DFT results

Measurements on NiV2O6 (P-1) find a volume of 10.88 Å³/atom (diffraction). Calculations on nickel metavanadate (C2/m) with r2SCAN yield a volume of 12 Å^3/atom. With r2SCAN, we obtain for ZrY6N6F2 (R-3m) a volume of 14 Å^3/atom. With r2SCAN, we obtain for MgLiOF (P-6m2) a volume of 10 Å^3/atom. Calculations on Cs2InGaTeS3 (C2/c) with r²SCAN+rVV10 yield a volume of 33 Å^3/atom. With r2SCAN, we obtain for ZnLaSrSbO6 (P-1) a volume of 13 Å^3/atom. Calculations on PtW2Ta (P4/nmm) with r2SCAN yield a volume of 16 Å^3/atom. With r²SCAN+rVV10, we obtain for Te24O49 (P1) a volume of 15 Å^3/atom. Calculations on Hf7O11N2 (P1) with r²SCAN+rVV10 yield a volume of 11 Å^3/atom. With r²SCAN+rVV10, we obtain for Bi2Ba7O12 (R32) a volume of 19 Å^3/atom. With HSE06, we obtain for ScKSe2 (C2/c) a volume of 32 Å^3/atom. Calculations on InAl3P4 (P63mc) with r2SCAN yield a volume of 22 Å^3/atom. Calculations on Sn2Mg7Na2As8 (P-4m2) with r²SCAN+rVV10 yield a volume of 25 Å^3/atom. Calculations on Ti3MgC2N2 (P4/mmm) with r2SCAN yield a volume of 10 Å^3/atom. With r²SCAN+rVV10, we obtain for Hf3MgO (Pm-3m) a volume of 18 Å^3/atom. Calculations on Nd4O5Te (P-3m1) with HSE06 yield a volume of 18 Å^3/atom. In the lab, WS2 (R3m) shows a volume of 17.74 Å³/atom (diffraction). Calculations on 3R-tungsten disulphide (R3m) with r²SCAN+D4 yield a volume of 18 Å^3/atom.